Calculated properties

In3GaTe2Se2 [C2] (+1.5% biaxial strain in the (010) plane) was studied in GGA-PBEsol, where its V/N equals 28.3 Å^3/atom. Within GGA-PBE, Pb$_2$TiRuO$_6$ [I4/m, no. 87] is found to have a V/N of 12.5 Å^3/atom. Within PET-OMat-S (machine-learned potential), Zr3TaSi8 [C222] is found to have a V/N of 16.1 Å^3/atom. Within GGA-PBE, hafnium silicate [F-43m, no. 216] is found to have a V/N of 23.1 Å^3/atom. Experiment gives HfSiO4 (I41/amd) a volume of 10.73 Å³/atom (diffraction). W$_2$Mo$_2$S$_7$Se [Pm, no. 6] (-1.5% isotropic strain within the (001) plane) was studied in GFN1-xTB (tight binding) (remark: doubtful: it relaxed to a cell whose proportions differ from the given one's by over 8%), where its V/N equals 17.0 Å^3/atom. Within GGA-PBE, B$_3$As$_2$Sb [Imm2, no. 44] is found to have a V/N of 15.4 Å^3/atom. Na$_2$Si$_2$Se$_5$ [Cmcm, no. 63] (-2.25% isotropic strain within the (100) plane) was studied in PET-OMat-S+D3(BJ) (machine-learned potential), where its V/N equals 25.1 Å^3/atom. gamma′-TaCo$_3$ (under 3 GPa) was studied in EAM (force field), where its V/N equals 12.2 Å^3/atom. When TaCo3 (Pm-3m) at ambient pressure is measured, the volume is 12.36 Å³/atom (diffraction). Within LDA, HfZr$_2$MoN$_4$ [Pmm2, no. 25] is found to have a V/N of 11.0 Å^3/atom. Within GGA-PBEsol, MgCd$_3$Zn$_3$Se$_7$ [R3m, no. 160] is found to have a V/N of 25.2 Å^3/atom. Within AM05, wurtzite indium antimonide [P6$_3$mc, no. 186] (+1% isotropic strain within the (0001) plane) is found to have a V/N of 35.9 Å^3/atom. As measured, unstrained InSb (F-43m) has a volume of 33.98 Å³/atom (diffraction). Within PBE+D3(BJ), Sb$_4$As$_3$I$_3$ [C2/m, no. 12] (-2% isotropic strain within the (001) plane) is found to have a V/N of 29.2 Å^3/atom.